Calculated properties

Calculations on GaAlB2N4 in R3m, #160 (+2% (0001) biaxial strain) with PET-MAD-S 1.6 (machine-learned potential) yield a volume of 8.6 Å³/atom.
With PET-MAD-S 1.6 (machine-learned potential), we obtain for silver in R-3m, #166 a volume of 17.5 Å³/atom. As measured, Ag (Fm-3m) has a volume of 17.05 Å³/atom (293 K, diffraction).